DFT results

Calculations on HfPtSi (space group Pnma) (+1% biaxial strain in the (001) plane) with HSEsol yield a theoretical band gap of 0.0 eV.

With PBE, we obtain for AlTaO4 (space group Cmmm) (at 6 GPa) a theoretical band gap of 2.0 eV.

With PET-MAD-S 1.6 (machine-learned potential), we obtain for LaSnPt2 (space group P4/mmm) a formation energy of -0.8 eV/atom.

Calculations on CuSnO2 (space group P4mm) with LDA yield a density of states within about 0.2 eV of the Fermi level of 0.399 states/eV per atom and a mean Fermi velocity of 3.481 10⁵ m/s.

Calculations on ZrSi2N4 (space group Cc) with PBE yield a volume of 11 Å³/atom.

With PBE, we obtain for NbMoN2 (space group P-6m2) (+4.5% shear strain between [0001] and [1-100]) a density of states within about 0.2 eV of the Fermi level of 0.416 states/eV per atom, an energy relative to the unstrained cell of 16.81 meV/atom and a shear stress of 11.39 GPa.

Calculations on Zr2SSe3 (space group P3m1) with PBE+D3(BJ) yield a volume of 24 Å³/atom.

Calculations on thiospinel FeCr2S4 (at 5 GPa) with LAK yield a net magnetic moment of 0.3 μB/atom. As measured, FeCr2S4 (normal spinel, Fd-3m) at ambient pressure has a saturation moment per atom of 0.2686 μB (single crystal, 4.2 K, SQUID magnetometry).

With HSE06@PBE, we obtain for a nanosheet of ZrSnS4 (+1.6% uniaxial strain in its plane, at right angles to a shortest lattice vector) an ionization energy of 7.2 eV.

Calculations on K3MnPb4 (space group Pmmn) with PBE yield a net magnetic moment of 0.5 μB/atom.

With PBEsol, we obtain for InGaSb2 (space group P63mc) (at 2 GPa) a volume of 28 Å³/atom.

With MACE-MPA-0+D3(BJ) (machine-learned potential), we obtain for PTaO4 (space group Cmmm) a volume of 10 Å³/atom.

With PBE+U, we obtain for TiWO5 (space group Cc) (+2.4% biaxial strain in the (100) plane) a hole mass (harmonic mean over directions) of 3.129 m_e.

With SCAN, we obtain for Pb4SeTe3 (space group P3m1) a hole mass (harmonic mean over directions) of 0.557 m_e.

With r2SCAN, we obtain for HfGeSi2O8 (space group P2) (on the lattice of HfSnSi2O8) a mean electron effective mass of 0.49 m_e.

Calculations on ZrGeSi2O8 (space group P2/m) (+2% biaxial strain in the (100) plane) with r2SCAN yield a mean electron effective mass of 0.67 m_e.

Calculations on HfZr3O8 (space group Pmmm) with PBE yield a theoretical band gap of 3.3 eV.

Calculations on Na2TaNbSe6 (space group R3) with r2SCAN yield a mean electron effective mass of 0.53 m_e.

Calculations on AgIn (space group P-6m2) (+1% biaxial strain in the (11-20) plane) with r2SCAN+rVV10 yield a density of states within about 0.2 eV of the Fermi level of 0.258 states/eV per atom and a mean Fermi velocity of 12.10 10⁵ m/s.

Calculations on WMoS2Se2 (space group P-6m2) (+1% uniaxial strain along [1-100]) with HSE06@PBE yield a theoretical band gap of 0.9 eV. In experiments on WMoS2Se2 (alloy, P63/mmc), the optical gap is 1.74 eV (nanostructure, UV-Vis absorbance).

Calculations on B1 CdTe with PBEsol yield a density of 7.389 g/cm³, a mean distance to the nearest neighbour of 2.999 Å, a lattice constant a of 5.998 Å and a mean distance from the Cd site to its 6 nearest neighbours of 2.999 Å. Experimentally, CdTe (F-43m) has a density of 5.85 g/cm³ (polycrystal, hot-pressed).

Calculations on KBiTi2O6 (space group Fm-3m) (at 2 GPa) with PBE+SOC yield a volume of 12 Å³/atom.

With PBE, we obtain for Gd2SeP (space group R-3m) (+1.5% biaxial strain in the (0001) plane) a mean Fermi velocity of 3.862 10⁵ m/s and a largest spin moment on one atom of 6.928 μB.

With PBEsol, we obtain for CrTiCN (space group R3m) (-2% biaxial strain in the (0001) plane) a density of states within about 0.2 eV of the Fermi level of 0.714 states/eV per atom, a mean Fermi velocity of 2.129 10⁵ m/s, a spin polarisation near the Fermi level of 42.46 %, an energy relative to the unstrained cell of 9.031 meV/atom and a mean in-plane stress, positive in tension of -8.906 GPa.